First-principles data

Experimentally, unstrained RbFeMo2O8 (P-3m1) has a = 5.69, c = 7.48 Å. Within DFT-LDA, rubidium iron molybdate (RbFeMo<sub>2</sub>O<sub>8</sub>) (space group P-3m1, no. 164) (+1.5% uniaxial deformation along [1-100]) is found to have a lattice constant a of 5.558 Å, a lattice constant c of 7.038 Å, a density of 4.112 g/cm³, a mean distance to the nearest neighbour of 1.855 Å, a shortest distance from O to its first shell of neighbours of 1.727 Å and a longest distance from O to its first shell of neighbours of 1.847 Å. Within WC, PdCo<sub>3</sub> (space group P-6m2, no. 187) is found to have a density of states within about 0.2 eV of the Fermi level of 0.977 states/eV per atom, a mean Fermi velocity of 2.996 10⁵ m/s, a spin polarisation near the Fermi level of -67.99 % and a largest spin moment on one atom of 1.721 μB. Bi2TeSe (space group P3m1) (+2.25% biaxial strain in the (0001) plane) was studied in MACE-MPA-0+D3(BJ) (machine-learned potential), where its volume equals 32.2 Å³ per atom. Measurements on AlAg3 (Mn type (cP20), P4332) find a density of 8.7 g/cm³. Within GGA-PBEsol, AlAg<sub>3</sub> (space group Fm-3m, no. 225) is found to have a density of 8.934 g/cm³, a mean distance to the nearest neighbour of 2.766 Å, a lattice constant a of 6.388 Å and a mean distance from the Ag site to its 8 nearest neighbours of 2.766 Å.